DFT results

PbIr2S4 (Fd-3m) was studied in r2SCAN, where its net magnetic moment μ equals 0.00 μ_B/atom.
Within r2SCAN, FeV2O4 (I41/amd) is found to have a maximum on-site magnetic moment of 3.31 Bohr magnetons and a saturation magnetization of 1.26 T. In experiments on FeV2O4 (spinel, Fd-3m), the saturation moment per atom is 0.279 μB (4.2 K).
Within r2SCAN, Ir3Mn3Ge2B (P-62m) is found to have a cell volume per atom of 13.4 Å³ per atom.
Within HSE06, PtTe2I6 (P-1) is found to have a calculated energy band gap of 1.33 eV.
Within r2SCAN+U, Mn2WO5 (I41/amd) is found to have a cell volume per atom of 14.4 Å³ per atom.
InKBr2 (Pnma) (gap: G0W0, wavelength: 589, thickness: 500) was studied in r2SCAN+rVV10 with independent particles and G0W0's gap, where its polarization anisotropy of the absorption onset equals 0.22 eV, its α(589 nm) equals 0.00 per μm, its IPA optical dielectric constant equals 3.90 and its Abbe no. equals 16.9.
Na6P4O10·4H2O (P-1) was studied in G₀W₀@r2SCAN, where its calculated Eg,dir − Eg (G0W0, no excitonic effects) equals 0.00 eV.
AuTlS3 (C2/c) was studied in r2SCAN+rVV10, where its ΔHf equals -0.14 eV/atom.
LiSiBO4 (I-4) was studied in HSE06, where its cell volume per atom equals 9.4 Å³ per atom. Experimentally, it has a volume of 9.29 Å³/atom (diffraction).
Within r2SCAN, cubic CaSiO3 perovskite (Pm-3m) is found to have a cell volume per atom of 9.1 Å³ per atom. Experiment gives CaSiO3 (P-1) a volume of 13.23 Å³/atom (diffraction).
Within r2SCAN, AlCuLu2O5 (P-6m2) is found to have a mass per unit volume of 7.58 g/cm³, an energy above the lowest-energy combination of other phases of 60 meV/atom and a cohesion energy of 6.48 eV/atom.
Within r2SCAN, FeSc2Si2 (C2/m) is found to have a shear modulus μ of 79 GPa and a modulus of elasticity of 191 GPa.